First-principles data

Ti<sub>3</sub>Cu<sub>3</sub>Ga<sub>2</sub>B [#38]
functional: PET-OMat-S (machine-learned potential)
cell volume per atom: 13.8 Å³/atom

MnFeNi2 [Pmmm], +1.5% biaxial strain in the (010) plane
functional: MACE-MPA-0 (machine-learned potential)
cell volume per atom: 11.8 Å³/atom

As<sub>2</sub>STe<sub>2</sub> [#160]
functional: HSE06@PBE
calculated E<sub>g</sub>^dir: 0.465 eV

FeSi-type RuSi
functional: HSE06@PBE
remark: doubtful: the step to a band edge, which was taken from another method's bands, may not hold here
calculated band gap: 0.42 eV
expt.: band gap = 0.26 eV (electrical transport)

ZrGeTe<sub>4</sub> [#36]
functional: rev-vdW-DF2
average electron effective mass: 0.33 m_e

Lu2YSc3O9 [P3m1], -3% biaxial strain in the (0001) plane
functional: AM05
calculated band gap: 3.50 eV

MnSnSe<sub>3</sub> [#146]
functional: PBE
magnetization M: 0.69 Bohr magnetons per atom

Al5P3As2 [I-4m2]
functional: PBE+D3
reciprocal of the direction-averaged inverse hole effective mass: 0.326 m_e